First-principles data

| formula | space group | case | method | remark | result | measured |
|---|---|---|---|---|---|---|
| GeSiS2Se2 | C2 | +1% axial strain along [001] at fixed cross-section | GW (G0W0 from PBEsol) | - | theoretical minimum direct band gap 2.969 eV | - |
| Sn2ZrHfO6 | Pmm2 | cell parameters taken from Ge2ZrHfO6 | HSE06@PBE | - | theoretical band-gap energy 2.16 eV | - |
| ordered Zr0.25Ti0.75Si | Cmc21 | biaxial ε_∥ = -1.5%, (100) plane | PBE | - | volume per atom 15.4 A^3/atom | - |
| magnesium tin nitride (MgSnN2) | R3m | +3% [0001] uniaxial strain | HSE06 | - | theoretical band-gap energy 0.56 eV | unstrained MgSnN2 (alloy, Fm-3m): band gap 2.3 eV |
| CoPt5GeSi5 | Pm | - | PET-OMat-S (machine-learned potential) | - | volume per atom 14.5 A^3/atom | - |
| CdZnGa4O8 | F-43m | - | SevenNet-l3i5 (machine-learned potential) | - | longitudinal sound velocity v_l (polycrystalline) 6.282 km/s; transverse sound velocity v_t of the polycrystalline aggregate 3.069 km/s; θ_D from elastic constants 455.9 K | - |
| In3BN4 | P3m1 | - | SevenNet-0 (machine-learned potential) | - | volume per atom 13.7 A^3/atom | - |
| ordered MnS0.5Te0.5 | Pm | -0.75% [100] uniaxial strain | PBEsol | - | net magnetic moment μ 0.00 μB per atom | - |
| Zn2Mn2N | Cmmm | - | PBE | - | ρ_calc 6.402 g/cm^3; average distance from each atom to its closest neighbor 2.149 Å; cell parameter a 5.653 Å; lattice constant b 6.345 Å; unit cell dimension c 3.683 Å; average distance from the Zn site to its 2 nearest neighbors 2.125 Å | - |
| CoAg | P-6m2 | - | PW91 | doubtful | net magnetic moment μ 0.85 μB per atom | - |
| zinc-blende CdTe | F-43m | - | revPBE+D3(BJ) | - | K_0 44 GPa | bulk modulus 43.7 GPa |
| Ga2AlP3 | I-4m2 | - | PBEsol | - | C13 62.28 GPa; C33 132.1 GPa; C44 63.94 GPa; Poisson's ratio ν_H in the Hill approximation 0.254; Vickers hardness (empirical model) 7.595 GPa; longitudinal sound velocity v_l (polycrystalline) 6.561 km/s | - |